Simulation summary

| Formula | Symmetry | Case | Theory | Remark | Result | lab value |
|---|---|---|---|---|---|---|
| In5Ga3P4As4 | Cm | +1.5% biaxial strain in the (010) plane | HSE06 | - | maximum distance from Ga to its first-shell neighbors 2.531 Å; (010) out-of-plane strain -0.719 % | - |
| monoclinic HfNbCoSi2 | C2/m, No. 12 | biaxially strained by -1.5% in the (010) plane | PBEsol | - | volume 14.3 Å3/atom | - |
| tetragonal V2NbIr3 | P4/mmm, No. 123 | - | SevenNet-0 (machine-learned potential) | - | single-crystal elastic constant C44 76.51 GPa; ν (Hill average) 0.411; longitudinal sound speed in the polycrystalline material 4.714 km s⁻¹; speed of sound (shear waves, polycrystal) 1.834 km s⁻¹; θD^el 251.9 K | - |
| trigonal ordered Cd0.625Hg0.375S | P3m1, No. 156 | P3m1 configuration, 12% heteroatomic pairs | BEEF-vdW | - | formation energy per atom -0.45 eV atom⁻¹ | - |
| trigonal Ca3SeTe2 | P-3m1, No. 164 | - | LDA | - | θD^el 289.6 K | - |
| orthorhombic ZrSi2 (zirconium disilicide) | Cmcm, No. 63 | - | HSE12s+SOC | - | DOS near EF (about ±0.2 eV) 0.235 states/eV per atom | - |
| monoclinic NaInAs | C2/m, No. 12 | - | MACE-MPA-0 (machine-learned potential) | - | arithmetic mean of the Voigt and Reuss shear moduli 10.63 GPa; modulus of elasticity (Hill average) 28.20 GPa; ν (Hill average) 0.326; longitudinal sound speed in the polycrystalline material 3.125 km s⁻¹; speed of sound (shear waves, polycrystal) 1.589 km s⁻¹; θD^el 174.7 K | - |
| GeSi2C2Sn | I-4m2 | - | HSE06 | - | calculated band gap Eg 0.00 eV | - |
| monoclinic Co2Ni3 | C2/m, No. 12 | - | PBEsol | - | cell length a 7.707 Å; b-axis lattice constant 3.463 Å; c-axis lattice parameter 5.444 Å; density 9.396 g/cc; mean nearest-neighbour (NN) spacing 2.430 Å; interaxial angle β in the conventional cell 134.4 degrees | Co0.4Ni0.6 (alloy, Fm-3m): density = 9 g/cm³ (film, electrodeposited) |
| Mn3Pt | P-4m2 | +4.5% biaxial strain in the (100) plane | MACE-MPA-0 (machine-learned potential) | doubtful | energy relative to the unstrained structure 21.30 meV atom⁻¹; average in-plane stress (σxx + σyy)/2 (tensile > 0) 4.491 GPa | - |
| orthorhombic NbW5Mo | Fmm2, No. 42 | biaxially strained by -1% in the (010) plane | PET-OMat-S (machine-learned potential) | - | energy relative to the unstrained structure 4.676 meV atom⁻¹; average in-plane stress (σxx + σyy)/2 (tensile > 0) -4.645 GPa | - |
| orthorhombic VFeRhPt | Pmmm, No. 47 | at p = 12 GPa | LAK | doubtful | DOS near EF (about ±0.2 eV) 0.455 states/eV per atom; average vF 4.150 10⁵ m/s; spin polarisation in the vicinity of the Fermi level -71.92 %; maximum atom-resolved spin moment 3.236 μ_B | - |
| cubic SrHfPb2O6 | F-43m, No. 216 | - | HSE06+BSE | - | R(589 nm) 16.81 %; index of refraction at 589 nm 2.389 | - |
| Hf3NbC2N2 | R3m | on the lattice of Ti3NbC2N2 | PBEsol | - | DOS near EF (about ±0.2 eV) 0.239 states/eV per atom | - |
| trigonal AlAsSiS | P3m1, No. 156 | biaxially strained by +0.5% in the (0001) plane | PET-OMAD-S+D3(BJ) (machine-learned potential) | doubtful: it relaxed to a cell whose proportions differ from the given one's by over 8% | energy relative to the unstrained structure 0.399 meV atom⁻¹; average in-plane stress (σxx + σyy)/2 (tensile > 0) 0.650 GPa | - |
| hexagonal Mn3Sn | P63/mmc, No. 194 | +3.6% [0001]/[1-100] shear strain | PET-OMat-S (machine-learned potential) | - | energy relative to the unstrained structure 4.160 meV atom⁻¹; tangential stress 2.829 GPa | - |
| BaPbAg2Te2F2 | P4mm | - | LDA | - | calculated lowest direct bandgap 1.061 eV | - |
| α-Al4SiC4 | - | biaxially strained by -2% in the (0001) plane | HSE06 | - | calculated band gap Eg 1.90 eV | unstrained Al4SiC4 (hexagonal wurtzite-type Al4SiC4, P63mc): band gap = 2.5 eV (phase modulated spectroscopic ellipsometry) |
| trigonal Zn6STe5 | P3m1, No. 156 | (10-10) in-plane biaxial strain of +3%, no out-of-plane cell relaxation | HSE06 | - | calculated band gap Eg 1.22 eV | - |
| trigonal CsKTeSe | P3m1, No. 156 | uniaxial ε_[11-20] = +2.4%, ε⊥ = 0 | PBEsol0 | - | calculated lowest direct bandgap 2.381 eV | - |
| orthorhombic Sc4BiSe3 | Pmmm, No. 47 | uniaxially strained by +1.2% along [010] | HSE06 | - | DOS near EF (about ±0.2 eV) 0.454 states/eV per atom; energy relative to the unstrained structure 1.775 meV atom⁻¹; applied uniaxial stress (σ > 0 for tension) 2.079 GPa | - |
| trigonal SrBi2O6 | P-31m, No. 162 | - | PBEsol | doubtful: two programs disagree under PBEsol | imaginary part of the refractive index at 589 nm 0.260 | - |
| orthorhombic Ga4AlP2As3 | Imm2, No. 44 | biaxially strained by -2.4% in the (010) plane | PET-MAD-S 1.6 (machine-learned potential) | - | volume 21.0 Å3/atom | - |
| monoclinic InSbP2O8 | C2/m, No. 12 | - | r2SCANh | - | R(589 nm) 7.504 %; index of refraction at 589 nm 1.754; imaginary part of the refractive index at 589 nm 0.000; index of refraction at 193 nm 1.849; imaginary part of the refractive index at 193 nm 0.766 | - |
| PbHg3Te4 | P-43m | - | BEEF-vdW | - | arithmetic mean of the Voigt and Reuss shear moduli 3.45 GPa; modulus of elasticity (Hill average) 9.92 GPa; single-crystal elastic constant C11 32.10 GPa; single-crystal elastic constant C12 23.70 GPa; single-crystal elastic constant C44 3.02 GPa | - |
| trigonal TaHf2S4Se2 | P3m1, No. 156 | - | r2SCAN+D3(BJ) | doubtful: it includes the strain energy of another functional's geometry | formation energy per atom -1.41 eV atom⁻¹ | - |
| Tl2Cu3Se4 | Fmmm | - | MACE-MPA-0 (machine-learned potential) | doubtful: it relaxed to a cell whose proportions differ from the given one's by over 8%; without LO-TO splitting | highest phonon wavenumber at q = 0 (without LO–TO splitting) 229 cm^-1 | - |
| tetragonal ScPt2Ni | I4/mmm, No. 139 | - | PET-OMat-S (machine-learned potential) | - | single-crystal elastic constant C44 81.48 GPa; ν (Hill average) 0.325; longitudinal sound speed in the polycrystalline material 4.409 km s⁻¹; speed of sound (shear waves, polycrystal) 2.244 km s⁻¹; θD^el 301.8 K | - |
| MnIn2S2Se2 | C2 | spins 120° spiral | PBEsol | - | mean nearest-neighbour (NN) spacing 2.442 Å | - |
| rhombohedral Zr2AuAl3 | R-3m, No. 166 | - | GW (G0W0@PBE) | - | calculated band gap Eg 0.00 eV | - |
| rhombohedral Nb3Mo3SnGe | R3, No. 146 | - | HISS | - | volume 16.4 Å3/atom | - |
| cubic Ti7GaN2 | Fm-3m, No. 225 | - | r²SCAN | - | volume 14.1 Å3/atom | - |